formula & space group & case & experiment & method & result \\
\hline
orthorhombic LaInO$_3$ & - & - & volume = 13.97 Å³/atom (295 K, diffraction) & PBEsol & average volume per atom 13.9 A^3/atom \\
AsFe2SbO6 & R3m & - & - & revPBE & highest spin moment of any atom 3.737 μ_B \\
(010) BaNCSCl surface & No. 11 & film thickness 4.6 Å & - & RPBE & E$_{vac}$ − E$_{VBM}$ 6.32 eV \\
MnFe$_2$O$_4$ & No. 227 & - & ordered moment = 4.6 μB (spinel, for Mn, 4.2 K, tetrahedral A site, neutron diffraction) & r2SCAN & DOS within ~0.4 eV of E$_F$ 1.005 states/eV per atom; spin polarization near the Fermi level 6.14 %; highest spin moment of any atom 4.150 μ_B \\